GaO3Sc (P6_3/mmc, No. 194); MACE-MPA-0 (machine-learned potential); V/N: 11.4 Å3/atom
Ca6SbP5 (P31m); PET-OMat-S (machine-learned potential); V/N: 25.8 Å3/atom
In3GaSe2S2 (Cm); LDA (remark: doubtful: it relaxed to a cell whose proportions differ from the given one's by over 8%); V/N: 22.6 Å3/atom
Cu2MnS4Si (I-42m, No. 121); PET-OMat-S (machine-learned potential); V/N: 18.5 Å3/atom
Cs2Li2SSe (P-1, No. 2); PBEsol (remark: doubtful: it relaxed to a cell whose proportions differ from the given one's by over 8%); V/N: 35.6 Å3/atom
As2Ca2CdZn (P2/m, No. 10); r2SCAN; V/N: 24.4 Å3/atom
lanthanum indate (Imma, No. 74); PBEsol; V/N: 13.9 Å3/atom; vs measured: LaInO3 (Pnma): volume = 13.97 Å³/atom (295 K, diffraction)
Au4Ba2GeS4Se4Si (P2, No. 3); MACE-MPA-0 (machine-learned potential); V/N: 27.8 Å3/atom
Al3RhRu2 (P-3m1, No. 164); r2SCAN; V/N: 13.2 Å3/atom
NbSn2Se6 (C2/m); HSE06+D3(BJ); V/N: 23.6 Å3/atom
Co2NiPt (I4/mmm, No. 139); r2SCAN; V/N: 12.0 Å3/atom
Hg5Se4Te4Zn3 (P1, No. 1); PBEsol; V/N: 29.0 Å3/atom